Simulation summary

cubic NbPt$_3$ (Pm$\bar{3}$m), (001) in-plane biaxial strain of +0.5%; r2SCAN meta-GGA; V/N: 15.7 Å³/atom [expt.: unstrained NbPt3 (P21/m): volume = 15.35 Å³/atom (diffraction)]
rhombohedral MgLaAg$_2$ (R$\bar{3}$m); RPA@r2SCAN; formation enthalpy: -0.25 eV per atom